Q: What does HSE06 give for K2NiF4-type dicalcium silicate (I4/mmm) (pressure: 4 GPa)?
A: The computed smallest valence-to-conduction band gap at the same k-point is 6.974 eV and the hole effective mass (harmonic mean over directions) is 1.064 m0.

Task: estimate the r2SCAN result for LuO<sub>8</sub>ScTa<sub>2</sub> (P2).
Answer: cell volume per atom 12.1 Å³ per atom

Task: estimate the GW (G0W0 from r2SCAN) result for chalcopyrite magnesium silicon arsenide (I-42d) (sheared by +2.25% between the [100] and [001] axes).
Answer: strong optical absorption onset E<sub>onset</sub> at 10 μm⁻¹ 2.943 eV, reflectance (589 nm) 28.25 %, RI at 589 nm 3.269, absorption index k at 589 nm 0.001, RI at 193 nm 1.776 and absorption index k at 193 nm 2.445

Task: estimate the PBEsol result for Ag<sub>3</sub>HfNaTe<sub>4</sub> (P-43m) (+1.6% axial strain in the [001] direction).
Answer: computed E<sub>g</sub> 1.53 eV

Q: What does HSE06 give for Co<sub>3</sub>Fe<sub>12</sub>Ni (Pm-3m) (remark: doubtful: it includes the strain energy of another functional's geometry)?
A: The formation enthalpy is -0.15 eV per atom.

Experiment gives GeSe2 (I-42d) a = 5.731, c = 9.691 Å (powder X-ray diffraction). Experiment gives GeSe2 (amorphous) a density of 4.22 g/cm³.
Task: estimate the HSE06 result for GeSe<sub>2</sub> (germanium diselenide) (I-42d).
Answer: lattice parameter a 6.010 Å, c-axis lattice parameter 9.523 Å, mass density 4.452 g cm⁻³, mean distance to the closest neighbouring atom 2.369 Å, shortest Se–X distance (X in the first shell) 2.369 Å and maximum first-shell Se–neighbour separation r<sub>max</sub> 2.369 Å

Task: estimate the PET-OMat-S (machine-learned potential) result for Ni2CoIn2 (P3m1).
Answer: formation enthalpy 0.09 eV per atom

Task: estimate the PBEsol result for CrMoTi<sub>2</sub> (P4/mmm).
Answer: lowest Γ-point phonon frequency excluding acoustic modes (imaginary reported as negative) 134.9 cm-1

Task: estimate the HSE06+D3(BJ) result for C<sub>2</sub>H<sub>8</sub>IN (C2/m) (pressure: 3 GPa).
Answer: computed smallest valence-to-conduction band gap at the same k-point 5.932 eV

Q: What does SevenNet-l3i5 (machine-learned potential) give for V<sub>5</sub>W<sub>3</sub> (P4/mmm)?
A: The stiffness matrix element C44 is 31.08 GPa, the Hill-averaged Poisson ratio is 0.422, the longitudinal sound velocity v<sub>l</sub> (polycrystalline) is 4.963 km/s, the transverse sound velocity v<sub>t</sub> of the polycrystalline aggregate is 1.823 km/s and the θ<sub>D</sub>^el is 253.8 K.

In the lab, unstrained RuSi (P213) shows a band gap of 0.31 eV (activated resistivity).
Task: estimate the MN15-L result for FeSi-type RuSi (P213) (+1.5% biaxial strain in the (111) plane, other dimensions held).
Answer: computed E<sub>g</sub> 0.27 eV

Q: What does PBEsol give for AuMgSn<sub>2</sub> (Cmcm)?
A: The cell volume per atom is 22.9 Å³ per atom.